DFT results

GGA-PBEsol predicts that AuFeH6K2 (P4/mmm) has a volume of 12 Å³ per atom.
SevenNet-0 (machine-learned potential) predicts that AlO6Sc2Y (P-6m2) has a volume of 13 Å³ per atom.
GGA-PBEsol gives a sheet of MnBiSbTe4 a largest spin moment on one atom of 4.084 μB.
HSE06 gives Ba2ZrTiO6 (P4/mmm) a computed band gap of 3.6 eV. Experimentally, Ba2ZrTiO6 (alloy, Pm-3m) has a band gap of 3.3 eV (diffuse reflectance).
GGA-PBE predicts that Er2Mn2Ga3 (Pnma) has a volume of 19 Å³ per atom.
PBE+D3(BJ) gives MoReS3Se (P3m1) a density of states within about 0.2 eV of the Fermi level of 0.515 states/eV per atom, a spin polarisation near the Fermi level of 15.05 % and a largest spin moment on one atom of 0.379 μB.
GGA-PBE predicts that ordered Ba0.5Sr0.5TiO3 (P4/mmm) (uniaxial [110] strain of -1%) has a lattice constant a of 5.621 Å, a lattice constant c of 3.992 Å, a density of 5.486 g/cm³, a mean distance to the nearest neighbour of 2.148 Å, a shortest distance from Ti to its first shell of neighbours of 1.974 Å and a longest distance from Ti to its first shell of neighbours of 2.000 Å.
BLYP predicts that C3Nb2TaV (R3m) has a density of states within about 0.2 eV of the Fermi level of 0.479 states/eV per atom.
PET-OMat-S (machine-learned potential) gives Al2TaTi (I4/mmm) a lowest optical phonon at the zone centre (negative if imaginary) of 112.5 cm⁻¹.
GGA-PBEsol gives ordered Cd0.6Zn0.4S (I4/mmm) (in the Mg3Zn2S5 lattice) (remark: without LO-TO splitting) a top optical phonon of 325 cm⁻¹.
r²SCAN+D4 gives tetragonal chalcocite (cuprous sulfide) a volume of 14 Å³ per atom. As measured, it has a volume of 15.02 Å³/atom (diffraction).
GGA-PBEsol predicts that Hf2NbSi4Ti (Pmmm) (biaxially strained by +0.8% in the (100) plane) has a lattice constant a of 3.683 Å, a lattice constant b of 4.575 Å, a lattice constant c of 7.610 Å, a density of 7.901 g/cm³, a mean distance to the nearest neighbour of 2.621 Å and a shortest distance from Si to its first shell of neighbours of 2.580 Å.
revPBE predicts that Ga2InO6Sc (Cm) has a volume of 13 Å³ per atom.
PET-MAD-S 1.6 (machine-learned potential) gives ordered Ga0.5Al1.5BN3 (P3m1) (remark: without LO-TO splitting) a top optical phonon of 1190 cm⁻¹.
MACE-MPA-0 (machine-learned potential) predicts that Zr2InB (P63/mmc) (remark: without LO-TO splitting) has a top optical phonon of 420 cm⁻¹.
SevenNet-0 (machine-learned potential) gives CdZnTe2 (P-4m2) (-1% biaxial strain in the (001) plane) a volume of 33 Å³ per atom.